wurtzite BeS (P63mc), -0.75% biaxial strain in the (11-20) plane by SCAN0 => mean atomic volume 14.1 A^3/atom
MgHg2Zn3S6 (P3m1) by optPBE-vdW => mh* (harmonic average over directions) 0.429 m_0
Au3NbSe3Te (R3m) by HISS => mean atomic volume 28.8 A^3/atom
Ta2WReP4 (P-6m2) by r2SCAN => resistivity ρ at 300 K 28.2 μΩ-cm
Cs2SCl4IBr (I4mm) by TM => mean atomic volume 30.9 A^3/atom
rock salt zinc oxide (Fm-3m), uniaxial [001] strain of -1.5% by PET-MAD-S 1.6 (machine-learned potential) => mean atomic volume 9.7 A^3/atom; vs experiment: unstrained ZnO (P63mc): volume = 11.90 Å³/atom (298 K, diffraction)
Lu2Sc2InN5 (R3m) by HISS => calculated bandgap energy 1.99 eV
In3GaS4 (R3m) by MACE-MPA-0+D3(BJ) (machine-learned potential) => G_Hill 15.95 GPa, VRH Young's modulus 38.55 GPa, C11 76.05 GPa, C12 25.18 GPa, C13 -3.82 GPa, C33 36.12 GPa
monoclinic aluminum niobate by PBEsol => formation enthalpy -2.95 eV atom⁻¹
Fe8SbAs3 (I4mm) by r2SCAN => net magnetic moment μ 1.82 Bohr magnetons per atom
A15 Ti3Au by HISS+SOC => calculated bandgap energy 0.00 eV; vs experiment: band gap = 0 eV (A15, a metal, no gap)
Au8SF6 (R-3) by TM (remark: doubtful: the gap is so narrow that the bands may be crossed or inverted) => calculated bandgap energy 0.03 eV
K2GaInO4 (P2/m) by LDA => mean atomic volume 12.8 A^3/atom
InGa4P3As2 (R3m), uniaxial [11-20] strain of +1.5% by r2SCAN+rVV10 => E_strained − E_unstrained 1.855 meV per atom, uniaxial stress (tension positive) 1.778 GPa
Cs2KPdCl5F (Cm) by optB86b-vdW (remark: doubtful: it includes the strain energy of another functional's geometry) => formation enthalpy -1.71 eV atom⁻¹
KSrRhF6 (P312), biaxially strained by +1.5% in the (11-20) plane, cell otherwise fixed by r2SCAN (remark: without LO-TO splitting) => top zone-centre optical mode 515 cm-1
SrPbMo2O8 (I-4) by LDA => calculated bandgap energy 3.04 eV
Mo3Rh2Ni (P-6m2) by r2SCAN => calculated bandgap energy 0.00 eV
Ta4CN3 (Cmm2) by r2SCAN => λep 0.338, electron MFP at 300 K 5.747 nm
TiSn2Se6 (C2/m), uniaxial [010] strain of -2.4% by r2SCAN+D3(BJ) => electronic density of states near the Fermi level (within about 0.2 eV) 0.151 states/eV per atom, E_strained − E_unstrained 5.031 meV per atom, uniaxial stress (tension positive) -2.487 GPa
ScTiZn (P4/nmm) by PBEsol => C33 123.0 GPa, C44 75.16 GPa, free-carrier plasma energy averaged over all directions 2.881 eV, basal-plane Drude plasma energy ħω_p 3.259 eV, c-axis Drude plasma frequency 1.911 eV, direction-averaged resistivity scaling figure of merit (ρ0λ) 15.46 10⁻¹⁶ Ω m²
NbSe2H (R3m) by SOGGA => ⟨ε∞⟩ 11.69, long-wavelength index of refraction (isotropic average) 3.418
BeZnB (F-43m) by HSE06 => formation enthalpy 0.34 eV atom⁻¹
cristobalite-type PNO (I212121) by r2SCAN => lattice parameter along the a axis 4.441 Å, unit-cell edge length b 4.770 Å, c 7.015 Å, density 2.726 g/cc, mean NN distance 1.569 Å, minimum first-shell distance around N 1.558 Å